Simulation summary

PBEsol gives O incorporated on the F sublattice (O(F)) (4-fold site) in Tl5F3Br2 (C2/m, monoclinic) (1-in-9 replacement) an a of 14.95 Å, a b-axis length of 4.245 Å, a c of 9.507 Å, an average distance from the impurity site to the 4 nearest atoms of 2.374 Å and a relative variation of the volume per atom of -3.821 %. PBEsol gives SnAu (Pnma, orthorhombic) an a of 8.661 Å, a b-axis length of 3.552 Å, a c of 5.550 Å, a ρ_calc of 12.28 g/cm³, an average nearest-neighbour interatomic distance of 2.794 Å and a minimum nearest-neighbour distance of 2.794 Å. When SnAu (δ, NiAs type, P63/mmc) is measured, the density is 11.74 g/cm³. r2SCAN predicts that Y4PtGa3 (Cm) has an a of 22.16 Å, a b-axis length of 4.339 Å and a c of 3.965 Å. r2SCAN predicts that Sn incorporated on the Ge sublattice (Sn(Ge)) in Ga3IrMg3Ge2 (P31m, trigonal) (1-in-6 replacement) has an a of 6.882 Å, a c of 3.922 Å, an average distance from the impurity site to the 9 nearest atoms of 2.905 Å and a relative variation of the volume per atom of 2.392 %. r2SCAN gives K2Te5 (C2/m, monoclinic) an a of 11.23 Å, a b-axis length of 9.069 Å and a c of 5.817 Å. r2SCAN gives Re incorporated on the Cu sublattice (Re(Cu)) in L12 Cu3Pt (1-in-24 replacement) an a of 3.695 Å, an average distance from the impurity site to the 12 nearest atoms of 2.621 Å and a relative variation of the volume per atom of 0.932 %. r2SCAN predicts that RbPbTlBr6 (P312) has an a of 7.580 Å, a c of 7.309 Å, a ρ_calc of 4.459 g/cm³, an average nearest-neighbour interatomic distance of 2.884 Å and a minimum nearest-neighbour distance of 2.781 Å. PBEsol predicts that Mo4CrNb (P2/m, monoclinic) has an a of 4.395 Å, a b-axis length of 4.392 Å, a c of 5.152 Å, a ρ_calc of 9.756 g/cm³, an average nearest-neighbour interatomic distance of 2.689 Å and a mean nearest-neighbour (NN) distance of niobium for a coordination number of 8 of 2.690 Å. PBEsol gives Br incorporated on the S sublattice (Br(S)) in Ag3CrS4 (I-42m, tetragonal) (1-in-16 replacement) an a of 5.612 Å, a c of 10.74 Å, an average distance from the dopant site to its nearest neighbor of 2.347 Å and a relative variation of the volume per atom of 1.682 %. r2SCAN gives SnCu2Au2Sb (I4mm, tetragonal) an a of 4.211 Å, a c of 12.48 Å, a ρ_calc of 11.42 g/cm³, an average nearest-neighbour interatomic distance of 2.688 Å and a minimum nearest-neighbour distance of 2.650 Å. r2SCAN predicts that Zr4PN2 (Cmcm, orthorhombic) has an a of 3.398 Å, a b-axis length of 10.86 Å and a c of 11.40 Å. HSE06 gives AlIn3P2Sb2 (Amm2, orthorhombic) an a of 4.337 Å, a b-axis length of 8.608 Å and a c of 12.27 Å. r2SCAN gives Pb incorporated on the Sn sublattice (Pb(Sn)) (3-fold site) in SnSTe (R3m, rhombohedral) (1-in-8 replacement) an a of 7.770 Å, a c of 20.14 Å, an average distance from the impurity site to the 3 nearest atoms of 2.753 Å and a relative variation of the volume per atom of 1.675 %. PBEsol gives CdGdCsSe3 (Cmcm, orthorhombic) an a of 4.254 Å, a b-axis length of 15.83 Å and a c of 11.04 Å. In the lab, it shows a = 4.278, b = 15.832, c = 11.155 Å (153 K, diffraction, on the paper's own axes). r2SCAN predicts that Cu substituting for Ni in MnFe4Pt3Ni2 (C2/m) (1 in 6) has an a of 8.276 Å, a b-axis length of 3.776 Å, a c of 8.444 Å, an average distance from the impurity site to the 12 nearest atoms of 2.642 Å and a relative variation of the volume per atom of 0.234 %. r2SCAN gives Ga incorporated on the Si sublattice (Ga(Si)) in CoWGe2Si2 (P4/mmm, tetragonal) (dopant: Ga, 25%) an a of 3.255 Å, a c of 7.705 Å, an average distance from the impurity site to the 10 nearest atoms of 2.655 Å and a relative variation of the volume per atom of 1.233 %.